Crystal; Space group; measured; Functional; Result
Hg3Se2Br2; C2/m; a = 17.529, b = 9.408, c = 9.775 Å (on the paper's own axes); HSE06+D3; "unit-cell parameter a 17.384 Å; unit-cell edge length b 9.214 Å; lattice parameter c 9.824 Å; unit cell parameter beta 90.58 degrees"
As2K3S8Sm; C2/c, No. 15; -; DFT (PBE); "unit-cell parameter a 10.562 Å; unit-cell edge length b 19.460 Å; lattice parameter c 9.117 Å; unit cell parameter beta 117.89 degrees"
α-C2Th; C2/c, No. 15; a = 6.691, b = 4.231, c = 6.744 Å (monoclinic C2/c, powder, on the paper's own axes); HSE06 hybrid DFT; "unit-cell parameter a 6.756 Å; unit-cell edge length b 4.182 Å; lattice parameter c 6.730 Å; unit cell parameter beta 102.76 degrees"
BLi2Pd3; P4_332, No. 212; a = 6.753 Å (filled β-Mn type); rVV10; unit-cell parameter a 6.859 Å
strontianite (CO3Sr); Pnma, No. 62; a = 5.997, b = 5.09, c = 8.358 Å (diffraction, on the paper's own axes); BLYP; "unit-cell parameter a 6.252 Å; unit-cell edge length b 5.200 Å; lattice parameter c 8.564 Å"
SeO2; P42/mbc; a = 8.35, c = 5.08 Å (selenolite, 299 K, X-ray diffraction); HSE06 hybrid DFT; "unit-cell parameter a 8.605 Å; lattice parameter c 5.081 Å"
β-FeB; Pnma; a = 5.493 Å (polycrystal, XRD, on the paper's own axes); optB86b-vdW; "unit-cell parameter a 5.389 Å; unit-cell edge length b 2.938 Å; lattice parameter c 3.977 Å"
TaFe2; P63/mmc; a = 4.81, c = 7.85 Å (hexagonal); DFT (PBEsol); "unit-cell parameter a 4.699 Å; lattice parameter c 7.737 Å"
BiPS4; Ibca, No. 73; a = 10.601, b = 11.112, c = 19.661 Å (diffraction, on the paper's own axes); HSE06+D3; "unit-cell parameter a 10.832 Å; unit-cell edge length b 10.465 Å; lattice parameter c 19.203 Å"
ISbSe; Pnma, No. 62; a = 8.708, b = 4.131, c = 10.422 Å (on the paper's own axes); r2SCAN meta-GGA; "unit-cell parameter a 9.051 Å; unit-cell edge length b 4.170 Å; lattice parameter c 10.827 Å"
rhombohedral GeTe; -; a = 4.16, c = 10.677 Å (powder XRD); BEEF-vdW; "unit-cell parameter a 4.252 Å; lattice parameter c 11.545 Å"
KNb3O8; Cmcm, No. 63; a = 3.799, b = 21.16, c = 8.903 Å (diffraction, on the paper's own axes); revPBE; "unit-cell parameter a 3.829 Å; unit-cell edge length b 22.081 Å; lattice parameter c 9.192 Å"
triclinic CuWO4; P-1; a = 4.709, b = 5.845, c = 4.884 Å (triclinic cuproscheelite, powder x-ray diffraction, on the paper's own axes); rev-vdW-DF2; "unit-cell parameter a 4.718 Å; unit-cell edge length b 4.904 Å; lattice parameter c 5.925 Å; unit cell angle ∠(b, c) 87.56 degrees; unit cell parameter beta 82.20 degrees; lattice angle γ 86.93 degrees"
N8Si5Sr2; Pmn2_1, No. 31; -; r2SCAN meta-GGA; "unit-cell parameter a 5.706 Å; unit-cell edge length b 6.833 Å; lattice parameter c 9.327 Å"
Tl2O3; Ia-3; a = 10.543 Å (avicennite, diffraction); vdW-DF-cx; unit-cell parameter a 10.635 Å
B12Ga3IK3S12Sm; P6_322, No. 182; a = 12.921, c = 9.318 Å (293 K, diffraction); optB86b-vdW; "unit-cell parameter a 12.853 Å; lattice parameter c 9.291 Å"